First-principles data

Task: estimate the PET-OMat-S (machine-learned potential) result for Hf2InN (space group R3m).
Answer: K0 140 GPa

Task: estimate the HISS result for Al substituting for Zn in MgAuZn2 (space group I4/mmm) (1 in 16).
Answer: DOS within ~0.4 eV of EF 0.192 states/eV per atom

Task: estimate the r2SCAN meta-GGA result for the In_Zn defect in MgZnO2 (space group P3m1, trigonal) (1 of 9 replaced).
Answer: substitution energy E_sub 1.4 eV

Task: estimate the HSE06 hybrid DFT result for a neutral Al-on-Rh antisite in Hf2TiRh2NiAl3 (space group Amm2) (27-atom cell, from the pure elements) (remark: doubtful: it includes the strain energy of another functional's geometry).
Answer: E_f 1.7 eV

Experimentally, Sr2V2O7 (P-1) has a band gap of 2.97 eV (powder, UV-visible absorption edge).
Task: estimate the LDA+U result for strontium pyrovanadate (space group C2/m, monoclinic).
Answer: calculated minimum direct band gap 3.717 eV

Q: What does r2SCAN meta-GGA give for FeTaNbO6 (space group Cm)?
A: The effective mass of electrons is 1.81 m_0.

Q: What does r2SCAN+D3(BJ)-ATM give for a (110)-oriented MgZrPd2 surface (space group Fm-3m, cubic) (9.2 Å thick)?
A: The vacuum work function is 3.9 eV.

Q: What does GGA-PBEsol give for the La_U defect in UReB3 (space group P6_3/mmc, hexagonal) (1 of 6 replaced)?
A: The DOS within ~0.4 eV of EF is 0.522 states/eV per atom.

Q: What does LDA+SOC give for the Ba_Mg defect in MgRh2 (space group Fd-3m, cubic) (1 of 8 replaced)?
A: The DOS within ~0.4 eV of EF is 0.996 states/eV per atom.

Q: What does HSE06 hybrid DFT give for a (110)-oriented SrTl surface (space group Pm-3m, cubic) (11.4 Å thick) (remark: doubtful: it includes the strain energy of another functional's geometry)?
A: The E_surf is 0.5 J/m2.

Q: What does r2SCAN meta-GGA give for a (10-10)-oriented Ti2NbRu6Al3 surface (space group P-3m1, trigonal) (11.1 Å thick)?
A: The DOS within ~0.2 eV of EF is 0.415 states/eV per atom.

Task: estimate the r2SCAN+SOC result for a (11-20)-oriented MgScPd4Sn2 surface (space group R-3m, rhombohedral) (9.1 Å thick) (remark: doubtful: it includes the strain energy of another functional's geometry).
Answer: E_surf 1.1 J/m2

Q: What does r2SCAN meta-GGA give for a (100)-oriented BaCaPt surface (space group P4/nmm, tetragonal) (11.8 Å thick)?
A: The vacuum work function is 2.6 eV.

Task: estimate the DFT-LDA result for the (100) surface of RuIr5 (space group Cmmm) (5.7 Å film).
Answer: DOS within ~0.2 eV of EF 1.176 states/eV per atom

Q: What does GGA-PBEsol give for the Mg_Pd⁰ defect (site 1 of 4) in Mg2Pd9Au (space group P4/mmm, tetragonal) (24-site supercell)?
A: The DOS within ~0.4 eV of EF is 0.772 states/eV per atom.

Q: What does r2SCAN+SOC give for IrCu3 (space group R-3m, rhombohedral) (remark: doubtful)?
A: The average band velocity magnitude at EF is 4.548 10⁵ m/s.

Task: estimate the r2SCAN+D3(BJ) result for a sheet of CuAsF5 (space group C2/c) (2 layers) (remark: not the ground state).
Answer: E_vac − E_VBM 8.3 eV

Task: estimate the HSE06 hybrid DFT result for a (11-20)-oriented Ba2AuN surface (space group R3m, rhombohedral) (7.9 Å thick).
Answer: electron affinity 1.6 eV

Q: What does TM give for Fe substituting for Co in ScCoTiSi2 (space group C2/m) (1 in 6)?
A: The DOS within ~0.4 eV of EF is 0.631 states/eV per atom.

Task: estimate the r2SCAN meta-GGA result for the Ir_Co defect (site 2 of 3) in Ru2Co3Ni5 (space group P3m1, trigonal) (with 8.33% iridium).
Answer: DOS within ~0.4 eV of EF 1.120 states/eV per atom, spin polarization near the Fermi level -38.02 %, total spin moment ms of the cell 32.69 μ_B and largest single-site spin moment (m_max) 1.964 μ_B

Q: What does r2SCAN+SOC give for SrRuIrSi2 (space group I-4m2)?
A: The DOS within ~0.4 eV of EF is 0.394 states/eV per atom.

Q: What does r2SCAN meta-GGA give for Ge2Si5C (space group Cm, monoclinic)?
A: The DOS within ~0.4 eV of EF is 0.055 states/eV per atom.

Task: estimate the HSE06 hybrid DFT result for a (101)-oriented Cu2CoBr4 surface (space group I-42m, tetragonal) (9.9 Å thick).
Answer: E_vac − E_VBM 6.6 eV

Q: What does MACE-MPA-0 (machine-learned potential) give for Y5Ta2O12 (space group C2/m, monoclinic)?
A: The K0 is 146 GPa.

Q: What does GGA-PBEsol give for a (100)-oriented WRhNi6 surface (space group I4/mmm, tetragonal) (5.5 Å thick)?
A: The average nearest-neighbor distance ⟨dNN⟩ is 2.416 Å, the slab thickness between the outermost nuclei is 3.693 Å and the smallest interatomic separation is 2.367 Å.

Q: What does r2SCAN meta-GGA give for a (010)-oriented PdNiGeSi surface (space group Pmc2_1, orthorhombic) (5.9 Å thick)?
A: The DOS within ~0.2 eV of EF is 0.489 states/eV per atom.

Task: estimate the r2SCAN meta-GGA result for the (100) surface of Pt5Al (space group C2/m) (5.7 Å film).
Answer: average nearest-neighbor distance ⟨dNN⟩ 2.623 Å, slab thickness between the outermost nuclei 3.516 Å and smallest interatomic separation 2.610 Å

Task: estimate the r2SCAN meta-GGA result for a neutral Cl vacancy in RbBrCl2 (space group R-3m) (48-atom cell).
Answer: average outward displacement of the defect's nearest neighbors -0.152 Å and largest atomic shift in the host crystal 0.160 Å

Task: estimate the SevenNet-l3i5 (machine-learned potential) result for a (001)-oriented rock-salt plutonium monoantimonide surface (15.3 Å thick).
Answer: E_surf 0.4 J/m2

Q: What does HSEsol give for the Bi_Co⁰ defect in bismuth cobaltite (space group Pnma, orthorhombic) (40-site supercell)?
A: The total spin moment ms of the cell is 0.000 μ_B and the largest single-site spin moment (m_max) is 0.026 μ_B.

Task: estimate the r2SCAN meta-GGA result for a (100)-oriented SrAg2Bi2 surface (space group P4/nmm, tetragonal) (9.5 Å thick).
Answer: DOS within ~0.2 eV of EF 0.370 states/eV per atom

Q: What does GGA-PBEsol give for Th2CuAgAs2O2 (space group P-4m2, tetragonal)?
A: The volume is 17 Å3/atom.